Computed values

Within HSE06 hybrid DFT, SrLa2SnO6 in R-3 is found to have a formation enthalpy of -2.9 eV/atom.
Within GGA-PBEsol, Ag2CrGaO4 in C2/m is found to have an a-axis lattice constant of 5.102 angstrom, a b-axis length of 2.980 angstrom, a unit cell dimension c of 12.37 angstrom, a ρ of 7.089 g/cc, an average nearest-neighbour interatomic distance of 2.006 angstrom and a cell angle beta (conventional cell) of 90.42 deg.
Within MS1, ZrSi6C3Ge4 in Cm (remark: doubtful: it includes the strain energy of another functional's geometry) is found to have a formation enthalpy of 0.1 eV/atom.
Cs2AgCuBr6 in I4/mmm (biaxial ε∥ = +1%, (001) plane) was studied in r2SCAN meta-GGA, where its mean atomic volume equals 33 Å3/atom.
Within HSE06 hybrid DFT, Al4NP2As in Pm (using the Ga4NP2As cell parameters) is found to have a calculated bandgap energy of 0.4 eV.
Within r2SCAN meta-GGA, Rb2GeH5F in I4mm is found to have a C13 of 11.64 GPa, a C33 of 26.33 GPa, a C44 of 9.33 GPa, an isotropic Poisson ratio (VRH) of 0.287, a longitudinal wave velocity of the polycrystalline aggregate of 3.149 km s⁻¹ and a vt (polycrystal) of 1.722 km s⁻¹.
Within GGA-PBEsol, SrIn2SnO6 in R-3 (biaxial ε∥ = -0.5%, (0001) plane) is found to have a calculated smallest direct gap of 2.402 eV.
TiO2 (titania) in Fd-3m was studied in HSE06+BSE, where its binding energy of the lowest Q = 0 exciton equals 1.215 eV, its energy of the lowest optically active exciton equals 3.793 eV and its refractive index at 589 nm including excitonic effects equals 1.937. Experiment gives TiO2 (anatase, I41/amd) a refractive index of 2.5 (visible light, approximate average value). Experiment gives TiO2 (rutile, P42/mnm) an exciton binding energy of 4 meV.
Within DFT-LDA, Mn3Pt in Pm-3m (remark: not the ground state; doubtful) is found to have a mean atomic volume of 11 Å3/atom.
NaCaCoH6 in F-43m (using the NaSrCoH6 cell parameters) was studied in HSE06 hybrid DFT, where its calculated smallest direct gap equals 4.420 eV.
Within r2SCAN+rVV10, V2Mo2Se3Te5 in Cm (P = 8 GPa) is found to have a D(E) averaged from about 0.4 eV below to about 0.4 eV above EF of 0.545 states/eV per atom.
TaAlN in P4/nmm was studied in PET-OMat-S (machine-learned potential), where its lowest zone-centre optic mode frequency (negative when imaginary) equals 72.82 cm-1.
Within DFT-LDA, BP (boron phosphide) in P63/mmc is found to have a me* of 0.43 m₀. As measured, BP (zincblende, F-43m) has an electron mass of 0.67 m_e (300 K).
Within GGA-PBEsol, Ni2AgAl3 in P3m1 is found to have a bulk modulus K of 129 GPa.
Mg3Cd2ZnTe6 in P-4m2 was studied in HSE06 hybrid DFT, where its a-axis lattice constant equals 4.550 angstrom, its unit cell dimension c equals 19.36 angstrom, its ρ equals 4.677 g/cc and its average nearest-neighbour interatomic distance equals 2.774 angstrom.
Y2AuCd in Fm-3m was studied in SCAN+rVV10, where its formation enthalpy equals -0.8 eV/atom.
BeMnTe2 in I-42d was studied in PBEsol+DMFT, where its maximum dynamically screened moment of a d shell in the paramagnetic state equals 4.808 Bohr magnetons and its max. instantaneous d moment equals 4.829 Bohr magnetons.
VAu3 in Pm-3m was studied in MACE-MPA-0 (machine-learned potential), where its G_Hill equals 27.32 GPa, its E_VRH equals 76.20 GPa, its C11 equals 139.0 GPa, its C12 equals 111.3 GPa, its C44 equals 42.93 GPa and its isotropic Poisson ratio (VRH) equals 0.395.
ThPb in I41/amd was studied in GGA-PBEsol, where its mean atomic volume equals 29 Å3/atom. Experimentally, it has a volume of 29.15 Å³/atom (diffraction).
Within r2SCAN meta-GGA, AlBN2 in P3m1 is found to have a bulk modulus K of 261 GPa.
Within vdW-DF2, MnPtCuAl in F-43m (parallel spin configuration) is found to have a mean atomic volume of 15 Å3/atom.
Within WC, K2CdSiSe4 in I-42m is found to have a formation enthalpy of -0.7 eV/atom.
V2Ru4ZnSi in P4/nmm (+3% biaxial strain in the (100) plane) was studied in SG4, where its D(E) averaged from about 0.4 eV below to about 0.4 eV above EF equals 0.390 states/eV per atom.
Within r2SCAN meta-GGA, Ag2AuSb4 in C2/m (remark: without LO-TO splitting) is found to have a maximum zone-center phonon frequency (no LO-TO splitting) of 141 cm-1.
Within PBEsol+SOC, CsUZrTe5 in Pmma ([001]–[010] shear strain: +2.25%) (remark: doubtful) is found to have a magnetization M of 0.2 Bohr magnetons per atom.
C49 zirconium disilicide ((010) in-plane biaxial strain of +2%, no out-of-plane cell relaxation) was studied in MVS, where its D(E) averaged from about 0.2 eV below to about 0.2 eV above EF equals 0.228 states/eV per atom.
Within HSE06 hybrid DFT, Na2PtC6N6 in P-31m (biaxial ε∥ = +0.5%, (0001) plane) (remark: doubtful) is found to have a directionally averaged hole effective mass (harmonic mean) of 3.974 m₀.
Fe2CoB2 in P4/mbm was studied in GGA-PBEsol, where its isotropic Poisson ratio (VRH) equals 0.295, its longitudinal wave velocity of the polycrystalline aggregate equals 7.550 km s⁻¹, its vt (polycrystal) equals 4.070 km s⁻¹ and its Debye temperature ΘD from the average sound velocity equals 669.2 K.
Within r2SCAN+SOC, Hf2FeIn in P4/mmm is found to have a calculated bandgap energy of 0.0 eV.
Sn3O in P4/mmm was studied in GGA-PBEsol, where its reflectance at 589 nm equals 66.23 %, its refractive index at 589 nm equals 2.776, its absorption index k at 589 nm equals 4.315, its refractive index at 193 nm equals 0.849 and its absorption index k at 193 nm equals 1.731.
SrMg2Ir4Si4 in I-42m was studied in SCAN, where its D(E) averaged from about 0.4 eV below to about 0.4 eV above EF equals 0.386 states/eV per atom.
Within r2SCAN+rVV10, SiGe3N4O2 in P1 (remark: doubtful) is found to have a directionally averaged hole effective mass (harmonic mean) of 5.902 m₀.